Formula  Space group  measured  Method  Result
MnFeSr2O6  Fm-3m, no. 225  -  PET-OMat-S (machine-learned potential)  lowest optical phonon at the zone centre (negative if imaginary) -28.04 cm⁻¹
enargite Cu3AsS4  -  formation enthalpy -179 kJ/mol (enargite, 298.15 K)  PBEsol+D3(BJ)  formation energy -0.28 eV per atom
ZrAs2  Pnma, no. 62  volume 18.87 Å³/atom (diffraction)  PET-MAD-S 1.6 (machine-learned potential)  volume 19.3 Å³ per atom
Hf3GeO8  P4/mmm, no. 123  -  HSEsol  calculated smallest direct gap 1.212 eV